We ran EAM (force field) on Al2NiTa [I4/mmm, no. 139] (remark: doubtful: it relaxed to a cell whose proportions differ from the given one's by over 8%) and found that its volume is 16.0 Å³ per atom. When AuNiSi4 [P4/mmm, no. 123] (pressurized to 6 GPa) is calculated with PBE, the volume is 15.2 Å³ per atom. When AlGa2Sb3 [P3m1, no. 156] (P3m1 configuration, 33% heteroatomic pairs) is calculated with PBE+D4 (remark: doubtful: the cell isn't fully relaxed), the volume is 29.1 Å³ per atom. When Sn2BiAu [P-3m1, no. 164] is calculated with PBEsol, the volume is 27.0 Å³ per atom. When hcp Li is calculated with PET-MAD-S 1.6 (machine-learned potential), the volume is 21.1 Å³ per atom. Measurements on it find a volume of 21.34 Å³/atom (78 K, diffraction). We ran rigid-ion Morse (force field) on ordered Sn0.5Si0.5O2 [I41md, no. 109] and found that its volume is 10.2 Å³ per atom. We ran MACE-MPA-0 (machine-learned potential) on BaSnGe3O9 [P-6c2] (+2.4% biaxial strain in the (10-10) plane) and found that its volume is 16.2 Å³ per atom. In the lab, unstrained BaSnGe3O9 (P-6c2) shows a volume of 15.04 Å³/atom (diffraction). When Mo2S3Se [P3m1] is calculated with r2SCAN+D3(BJ), the volume is 18.5 Å³ per atom. We ran PET-OMat-S (machine-learned potential) on NbZrCN [P4/mmm] (at 16 GPa) and found that its volume is 11.2 Å³ per atom. When ordered AlSe0.75S0.25 [P-6m2, no. 187] is calculated with PBE+D3(BJ), the volume is 23.7 Å³ per atom. We ran rev-vdW-DF2 on WMoO4 [Cm] (at 3 GPa) and found that its volume is 10.9 Å³ per atom. We ran PET-OMAD-S (machine-learned potential) on Mo2TaTi [P4/mmm, no. 123] and found that its volume is 15.8 Å³ per atom. We ran AM05 on Ni3CuBi2 [P-6m2] and found that its volume is 15.6 Å³ per atom. When VLiO2 [I41/amd, no. 141] is calculated with MACE-MPA-0 (machine-learned potential), the volume is 9.6 Å³ per atom. We ran r2SCAN on ordered Cd0.5Zn0.5Te [P3m1, no. 156] and found that its volume is 31.8 Å³ per atom. We ran PBEsol on CdTi2Si [P4/mmm, no. 123] and found that its volume is 16.0 Å³ per atom. We ran PBE on SiO2 [P6222] (-1% uniaxial strain along [11-20]) and found that its volume is 14.0 Å³ per atom. Experimentally, unstrained SiO2 (P6222) has a volume of 13.23 Å³/atom (diffraction). We ran GFN1-xTB (tight binding) on ordered Ga0.8Al0.2P [Imm2, no. 44] (-0.5% equibiaxial strain in (010)) and found that its volume is 22.1 Å³ per atom. We ran r2SCAN+D3(BJ) on wurtzite MgO [P63mc] (-1% biaxial strain in the (10-10) plane) and found that its volume is 11.4 Å³ per atom. Experimentally, unstrained MgO (Fm-3m) has a volume of 9.34 Å³/atom (diffraction). When GePb3C3Sn [Pm, no. 6] (-2% equibiaxial strain in (100)) is calculated with PBE, the volume is 21.5 Å³ per atom. We ran PBEsol on B2 AlIr (pressurized to 6 GPa) and found that its volume is 13.1 Å³ per atom. We ran GFN1-xTB (tight binding) on MoWS3Se [P3m1, no. 156] (+0.5% equibiaxial strain in (0001)) and found that its volume is 17.9 Å³ per atom. When 2H-SiC [P63mc, no. 186] (initial structure: wurtzite) is calculated with PBEsol, the volume is 10.3 Å³ per atom. Experiment gives it a volume of 10.34 Å³/atom (diffraction). We ran PBEsol on TiZrPb2O6 [P4/mmm, no. 123] and found that its volume is 13.2 Å³ per atom.